Calculations on BeSiN2 (P41212) with r2SCAN yield a formation energy of -1.37 eV per atom.

Calculations on Ac2Pt3Si (P6/mmm) with r2SCAN yield a formation energy of -1.18 eV per atom.

Calculations on FeMoCl6 (P-31c) with r2SCAN+U+rVV10 yield a formation energy of -1.19 eV per atom.

Calculations on triclinic hexachlorobenzene (C$_6$Cl$_6$) (P$\bar{1}$) with r2SCAN+rVV10 yield a formation energy of -0.13 eV per atom. Experimentally, C6Cl6 (P21/c) has a formation enthalpy of -127.6 kJ/mol (298 K, quoted from CRC Handbook).

Calculations on cubic silver tantalate (AgTaO$_3$) (F$\bar{4}$3m) with r2SCAN yield a formation energy of -2.18 eV per atom.

Calculations on tetragonal H6 Lu1 Th2 (I4/mmm) with r2SCAN+rVV10 yield a formation energy of -0.64 eV per atom.

With r2SCAN+rVV10, we obtain for Li3RhSi (R-3m) a formation energy of -0.45 eV per atom.

Calculations on YB2C2 (Pbam) with PBE yield a formation energy of -0.43 eV per atom.

Calculations on hexagonal Ag1 I2 (P$\bar{6}$m2) with PBE yield a formation energy of -0.13 eV per atom.

With r2SCAN, we obtain for monoclinic Li1 O5 V2 (Pm) a formation energy of -2.54 eV per atom.

Calculations on orthorhombic Al1 Ba1 N5 Pa2 (Immm) with r2SCAN yield a formation energy of -1.66 eV per atom.

Calculations on cubic Ba2 I1 O6 Rb1 (Fm$\bar{3}$m) with r2SCAN yield a formation energy of -1.84 eV per atom.